Computed values

Compound	Space group	Case	Functional	Computed band gap [eV]	expt.
Na2TaNbO6	R-3	-	mBJ	3.2	-
BiSbSeTe₂	-	2D form	HSE	1.2	-
NiSe	-	sheet, +4% biaxial strain in its plane	revPBE	0.0	-
Rh2O3	R-3c	+2% biaxial strain in the (0001) plane	HSE	2.3	unstrained Rh2O3 (I, R-3c): band gap 1.4 eV
SrCa₂F₆	I4/mmm	uniaxial [100] strain of +3%	GW (G0W0 from PBEsol)	10.3	-
nevskite (BiSe)	-	+1.5% equibiaxial strain in (0001), other strain components zero	PBE+D3(BJ)	0.0	-
AuZr₂	I4/mmm	-	rev-vdW-DF2	0.0	-
GaAlN₂	Pmn2₁	-	r²SCAN	3.4	-
InGaMgO₄	R3m	+3% isotropic strain within the (0001) plane	DFT-LDA	1.8	-
In₂Ga₅P₇	R3m	+1.5% isotropic strain within the (0001) plane	GGA-PBE	0.7	-
GeS₂	I-42d	fixed SiS₂ cell	HSE06@PBE	3.1	unstrained GeS2 (phase not stated): band gap 3.4 eV
ScAlGa₂N₄	R3m	-	GGA-PBE	1.3	-
Pb₂ZrHfO₆	P4mm	+0.5% isotropic strain within the (001) plane	GGA-PBEsol	2.1	-
Ti₂SSe₃	-	2D form, uniaxial strain ε_yy = -0.75%, y in-plane and ⊥ shortest lattice vector	DFT-LDA	0.0	-
CdHgS₂	Cm	uniaxial [100] strain of +0.5%	HSE06@PBE	1.2	-
HfTiO₄	I-4m2	+2% equibiaxial strain in (001), other strain components zero	PBE+U	2.4	HfTiO4 (orthorhombic, Pbcn): optical gap 3.42 eV (film, annealed, indirect allowed transition, XPS Hf:Ti 0.38:0.62, optical absorption)
HfZr₅N₆	Cm	-0.8% isotropic strain within the (001) plane	GGA-PBEsol	0.0	-
trigonal K₃NaCr₂O₈	-	uniaxial [0001] strain of +2%	GGA-PBE	3.0	-
lonsdaleite Ge	-	-1.2% isotropic strain within the (0001) plane	WC	0.0	-
InGa₆Sb₇	R3m	uniaxial [11-20] strain of +1%	WC	0.0	-
GaSc₅N₆	P-6m2	-	GGA-PBEsol	0.9	-
Cd3ZnBr8	-	sheet	DFT-LDA	3.3	-
InGaN2	Cm	-	GGA-PBEsol	0.4	In0.5Ga0.5N (alloy, wurtzite, P63mc): band gap 1.75 eV (film, 295 K, optical absorption)
GaAlInP₃	P3m1	P3m1 ordered phase, 33% dissimilar pairs	PBEsol0	2.6	-
wurtzite ZnO	P63mc	at 10 GPa	HSE06@PBE	2.6	ZnO (P63mc) at ambient pressure: band gap 3.2 eV (bulk)
PbSnO₂	-	2D form	PBE0@PBE	4.1	-
Al₂PAs	R3m	-	PBE+D3(BJ)	1.4	-
Li₄SnCO₆	C2	pressure: 16 GPa	DFT-LDA	3.7	-
AsNbO4	Cmmm	-	HSE06@PBE	1.3	-
wurtzite ZnS	P63mc	-	r²SCAN	2.6	band gap 3.91 eV (2H, 2 K, gap at Gamma)
TiNbSiGe	Pmmm	uniaxial [001] strain of +1%	GGA-PBE	0.0	-
MgZn₃O₄	P3m1	+1.2% isotropic strain within the (0001) plane	PBE0+D3(BJ)	3.5	MgZn3O4 (alloy, P63mc): band gap 3.83 eV (film, optical absorption)